Q: What does r2SCAN give for PbBeGeO4 [Cm, #8]?
A: The ε(0) is 17.1.

Q: What does r2SCAN+rVV10 give for SrS3O10 [P1]?
A: The ε(0) is 5.5.

Task: estimate the HSE06 result for K2AuAs [Cmcm, #63].
Answer: ε(0) 12.6

Q: What does HSE06 give for strontium fluoride [Pnma, #62]?
A: The ε(0) is 10.8.
Experimentally, SrF2 (Fm-3m) has a static permittivity of 6.46 (at 300 K, by the method of substitution, on single crystals).

Q: What does r2SCAN give for SrTh2N2F4 [I4/mmm, #139]?
A: The ε(0) is 15.0.

Q: What does r2SCAN give for RbBe2F5 [C2, #5]?
A: The ε(0) is 4.4.

Task: estimate the r2SCAN result for BeSnF4 [P21, #4].
Answer: ε(0) 8.2

Q: What does r2SCAN+D4 give for Ta2O3BrCl3 [Cm, #8]?
A: The ε(0) is 25.2.